Computed values

When ZrAu2Zn [Fm-3m] is calculated with r2SCAN meta-GGA, the mass density is 12.86 g/cm3, the mean distance to the closest neighbouring atom is 2.848 Å, the lattice parameter a is 6.577 Å and the mean Au-site bond distance (CN = 8) is 2.848 Å.
We ran WC on ordered AlP₀.₂₅As₀.₅Sb₀.₂₅ [I-42m, tetragonal] and found that its directionally averaged hole effective mass (harmonic mean) is 0.264 m_e.
When HfNbRuZn [I4/mmm] (+3.38% shear strain between [001] and [110]) is calculated with optB86b-vdW, the electronic DOS in a window of about ±0.2 eV centered on the Fermi energy is 0.767 states/eV per atom, the strain energy per atom is 3.581 meV/atom and the σ_shear is 2.132 GPa.
We ran optB88-vdW on tantalum tetratelluride [P4/mcc, tetragonal] (+1.6% uniaxial strain along [001]) and found that its calculated bandgap is 0.00 eV. Experimentally, unstrained TaTe4 (P4/mcc) has a band gap of 0 eV (metallic, no gap).
We ran v2-sregTM on Ti2RhPtGa2 [P-6m2] (+0.8% biaxial strain in the (0001) plane) and found that its electronic DOS in a window of about ±0.2 eV centered on the Fermi energy is 0.582 states/eV per atom.
We ran DFT (PBEsol) on SrMoO4 [P4/nbm] and found that its minimum optical phonon frequency ω_min at the Γ point (imaginary modes negative) is 72.59 1/cm.
We ran HSE06 hybrid DFT on ordered CdBe₂S₁.₅Se₁.₅ [P3m1, trigonal] and found that its calculated bandgap is 3.12 eV.
We ran WC on Ti2PdNi3Al2 [P-4m2] and found that its electronic DOS in a window of about ±0.2 eV centered on the Fermi energy is 0.840 states/eV per atom.
When AuSrF₅ [P-1, triclinic] (on the lattice of CaAuF5) is calculated with B3LYP (remark: doubtful: it relaxed to a cell whose proportions differ from the given one's by over 8%), the calculated bandgap is 4.43 eV.
When Ni3PtSi8 [Pm-3m] is calculated with DFT (PBEsol), the volume per atom is 13.8 A^3/atom.
When Sr2ZrPbO6 [P21/c] is calculated with DFT (PBEsol), the volume per atom is 14.1 A^3/atom.
When Nb2ZnCl6 [C2/m] (on the lattice of Nb2CdCl6) is calculated with r2SCAN+D3(BJ), the calculated bandgap is 0.00 eV.
When GaCuPt₂ [Fmmm, orthorhombic] is calculated with HSE06 hybrid DFT, the volume per atom is 14.0 A^3/atom.
We ran r2SCAN meta-GGA on Ga4PBiSb2 [R3m] and found that its mass density is 5.781 g/cm3, its mean distance to the closest neighbouring atom is 2.557 Å, its lattice parameter a is 4.260 Å, its cell length c is 41.81 Å and its average Ga-site bond length (first coordination sphere) is 2.609 Å.
We ran DFT (PBEsol) on ScGaSe2O6F2 [Pm] and found that its volume per atom is 13.5 A^3/atom.
We ran DFT (PBEsol) on FeCa₄ [Pm-3m, cubic] and found that its bulk modulus K is 22 GPa.